First-principles data

L10 NiFe (P4/mmm), (110)-oriented surface, 7.1-Å-thick slab; EAM (force field); surface energy: 1.9 J/m²
platinum palladium nickel silicide PtPd₃Ni₂Si₃ (Amm2); DFT-PBEsol; formation energy: -0.7 eV per atom
CuAl2O4 (Fd-3m); DFT-PBE (remark: doubtful: it includes the strain energy of another functional's geometry); formation energy: -2.3 eV per atom; vs experiment: formation enthalpy -1824 kJ/mol (powder, DSC of the reaction with CO)
SrAl4 (I4/mmm), (100) surface, 6.6 Å film; DFT (LDA) (remark: doubtful: it includes the strain energy of another functional's geometry); surface energy: 1.0 J/m²